DFT results

At the r2SCAN meta-GGA level, Ga4Te3Se3 [P1, #1] (at 6 GPa) shows a unit-cell edge length a of 6.670 Å, a unit-cell edge length b of 6.749 Å, a cell parameter along the c axis of 6.776 Å, a D_calc of 5.945 g/cm^3, an average distance from each atom to its closest neighbor of 2.412 Å and a shortest Ga nearest-neighbour distance of 2.317 Å.
According to HSE06 hybrid DFT, Ba3Al2MoO9 [P-3m1] (at 6 GPa) has a unit-cell edge length a of 5.502 Å, a cell parameter along the c axis of 6.762 Å, a D_calc of 6.612 g/cm^3, an average distance from each atom to its closest neighbor of 2.057 Å, a shortest O nearest-neighbour distance of 1.860 Å and a maximum first-shell bond length around oxygen of 2.080 Å.
At the r2SCAN meta-GGA level, BaCrF6 [R-3m, #166] ((0001) in-plane biaxial strain of +1%) shows a unit-cell edge length a of 7.428 Å, a cell parameter along the c axis of 7.069 Å, a D_calc of 4.473 g/cm^3, an average distance from each atom to its closest neighbor of 1.952 Å, a shortest Cr nearest-neighbour distance of 1.828 Å and a maximum first-shell bond length around chromium of 1.828 Å. As measured, unstrained BaCrF6 (R-3m) has a = 7.328, c = 7.137 Å.
At the r2SCAN meta-GGA level, Mg2ScPd3 [P4/mmm, #123] shows a unit-cell edge length a of 3.252 Å, a cell parameter along the c axis of 9.371 Å, a D_calc of 6.919 g/cm^3, an average distance from each atom to its closest neighbor of 2.772 Å, a shortest Sc nearest-neighbour distance of 2.797 Å and a maximum first-shell bond length around scandium of 2.797 Å.
At the r2SCAN meta-GGA level, Al4SiC4 [P63mc, #186] shows a unit-cell edge length a of 3.276 Å, a cell parameter along the c axis of 21.69 Å, a D_calc of 3.033 g/cm^3, an average distance from each atom to its closest neighbor of 1.937 Å and a shortest Al nearest-neighbour distance of 1.909 Å. When it is measured, a = 3.281, c = 21.67 Å (hexagonal, XRD) and the density is 3.03 g/cm³ (hexagonal).
According to HSE06+D3, S [Cmme, #67] has a unit-cell edge length a of 3.850 Å, a unit-cell edge length b of 10.15 Å, a cell parameter along the c axis of 5.373 Å, a D_calc of 2.029 g/cm^3, an average distance from each atom to its closest neighbor of 1.861 Å and a shortest S nearest-neighbour distance of 1.861 Å. In experiments on S (rhombic α, Fddd), the density is 2.07 g/cm³ (293 K).
According to r2SCAN meta-GGA, wurtzite BP (uniaxial strain ∥ [11-20]: +2%) has a unit-cell edge length a of 3.198 Å, a cell parameter along the c axis of 5.286 Å, a D_calc of 2.932 g/cm^3, an average distance from each atom to its closest neighbor of 1.958 Å, a shortest P nearest-neighbour distance of 1.958 Å and a maximum first-shell bond length around phosphorus of 1.982 Å. As measured, unstrained BP (cubic, F-43m) has a density of 2.97 g/cm³.
At the r2SCAN meta-GGA level, CaAg4P2 [Cmmm, #65] ((001) in-plane biaxial strain of -1.6%) shows a unit-cell edge length a of 4.071 Å, a unit-cell edge length b of 14.84 Å, a cell parameter along the c axis of 4.190 Å, a D_calc of 6.999 g/cm^3, an average distance from each atom to its closest neighbor of 2.563 Å and a shortest Ag nearest-neighbour distance of 2.570 Å.
At the r2SCAN meta-GGA level, MgZn2O3 [I-4m2, #119] (at 5 GPa) shows a unit-cell edge length a of 3.205 Å, a cell parameter along the c axis of 13.39 Å, a D_calc of 4.906 g/cm^3, an average distance from each atom to its closest neighbor of 1.948 Å, a shortest Zn nearest-neighbour distance of 1.958 Å and a maximum first-shell bond length around zinc of 1.960 Å.
At the r²SCAN+D3(BJ) level, OsHBr6 [C2/m, #12] (at 4 GPa) shows a unit-cell edge length a of 6.124 Å, a unit-cell edge length b of 10.49 Å, a cell parameter along the c axis of 6.105 Å, a D_calc of 6.116 g/cm^3, an average distance from each atom to its closest neighbor of 2.143 Å and a shortest Os nearest-neighbour distance of 2.419 Å.
According to r2SCAN meta-GGA, Pb7S5Se2 [R-3m, #166] has a unit-cell edge length a of 4.265 Å, a cell parameter along the c axis of 73.12 Å, a D_calc of 7.648 g/cm^3 and an average distance from each atom to its closest neighbor of 3.005 Å.
According to DFT (PBEsol), TaAs [I41md] has a unit-cell edge length a of 3.432 Å, a cell parameter along the c axis of 11.60 Å, a D_calc of 12.44 g/cm^3, an average distance from each atom to its closest neighbor of 2.597 Å, a shortest Ta nearest-neighbour distance of 2.597 Å and a maximum first-shell bond length around tantalum of 2.607 Å. Experimentally, TaAs (I41md) has a = 3.436, c = 11.644 Å.
According to r2SCAN meta-GGA, In2Al2N3As [Pm, #6] ((001) in-plane biaxial strain of -2%) has a unit-cell edge length a of 5.786 Å, a unit-cell edge length b of 3.301 Å, a cell parameter along the c axis of 6.272 Å, a D_calc of 5.560 g/cm^3, an average distance from each atom to its closest neighbor of 2.033 Å and a shortest Al nearest-neighbour distance of 1.881 Å.
According to r2SCAN meta-GGA, Hf6N2O [P-31m, #162] (at 5 GPa) has a unit-cell edge length a of 5.528 Å, a cell parameter along the c axis of 5.068 Å, a D_calc of 13.80 g/cm^3, an average distance from each atom to its closest neighbor of 2.226 Å, a shortest Hf nearest-neighbour distance of 2.223 Å and a maximum first-shell bond length around hafnium of 2.256 Å.
At the HSE06+D3 level, LaFBr2 [P63/mmc, #194] (uniaxial strain ∥ [11-20]: +1.5%) shows a unit-cell edge length a of 4.201 Å, an average distance from each atom to its closest neighbor of 2.755 Å, a shortest F nearest-neighbour distance of 2.414 Å and a maximum first-shell bond length around fluorine of 2.450 Å.
According to r2SCAN meta-GGA, wurtzite-derived Mg2SbN3 [Cmc21, #36] (uniaxial strain ∥ [001]: -0.8%) has a unit-cell edge length a of 10.28 Å, a unit-cell edge length b of 5.905 Å, a cell parameter along the c axis of 5.314 Å, a D_calc of 4.374 g/cm^3, an average distance from each atom to its closest neighbor of 2.007 Å and a shortest N nearest-neighbour distance of 1.955 Å.
According to HSE06 hybrid DFT, NaIrTe2 [P63/mmc, #194] ((0001) in-plane biaxial strain of +1.5%) has a unit-cell edge length a of 4.084 Å, a cell parameter along the c axis of 14.62 Å, a D_calc of 7.396 g/cm^3, an average distance from each atom to its closest neighbor of 2.851 Å, a shortest Na nearest-neighbour distance of 3.339 Å and a maximum first-shell bond length around sodium of 3.339 Å.
According to r2SCAN meta-GGA, RuNi2AgAl4 [P4/mmm, #123] has a unit-cell edge length a of 4.194 Å, a cell parameter along the c axis of 5.986 Å, a D_calc of 6.848 g/cm^3 and an average distance from each atom to its closest neighbor of 2.556 Å.
According to r2SCAN meta-GGA, In2Ga2AsP2Sb [P2, #3] (at 2 GPa) has a unit-cell edge length a of 5.818 Å, a unit-cell edge length b of 5.877 Å, a cell parameter along the c axis of 5.832 Å, a D_calc of 5.227 g/cm^3, an average distance from each atom to its closest neighbor of 2.467 Å and a shortest As nearest-neighbour distance of 2.474 Å.
At the HSE06+D3 level, CaOBr [C2/m, #12] shows a unit-cell edge length a of 6.342 Å, a unit-cell edge length b of 4.437 Å, a cell parameter along the c axis of 9.470 Å, a D_calc of 3.417 g/cm^3, an average distance from each atom to its closest neighbor of 2.245 Å and a conventional-cell β of 97.31 degrees.
According to r2SCAN meta-GGA, Zr2Mo3Cr [R-3m, #166] has a unit-cell edge length a of 5.328 Å, a cell parameter along the c axis of 12.76 Å, a D_calc of 8.291 g/cm^3, an average distance from each atom to its closest neighbor of 2.771 Å and a mean separation ⟨d⟩ between zirconium and its 16 closest neighbors of 3.136 Å.
At the r2SCAN meta-GGA level, AgAlSe2 [P-4m2, #115] ((001) in-plane biaxial strain of +0.75%) shows a unit-cell edge length a of 3.968 Å, a cell parameter along the c axis of 6.272 Å, a D_calc of 4.924 g/cm^3, an average distance from each atom to its closest neighbor of 2.475 Å, a shortest Al nearest-neighbour distance of 2.417 Å and a maximum first-shell bond length around aluminum of 2.417 Å. In the lab, unstrained AgAlSe2 (chalcopyrite, I-42d) shows a density of 5.07 g/cm³ (X-ray).
According to r2SCAN meta-GGA, BaMg2P2 [Fddd, #70] has a unit-cell edge length a of 8.381 Å, a unit-cell edge length b of 10.78 Å, a cell parameter along the c axis of 11.21 Å, a D_calc of 3.251 g/cm^3 and an average distance from each atom to its closest neighbor of 2.678 Å.
According to HSE06 hybrid DFT, Zn4SSe2Te [Pmm2, #25] has a unit-cell edge length a of 4.070 Å, a unit-cell edge length b of 4.071 Å, a cell parameter along the c axis of 11.44 Å, a D_calc of 5.073 g/cm^3, an average distance from each atom to its closest neighbor of 2.463 Å and a shortest Te nearest-neighbour distance of 2.609 Å.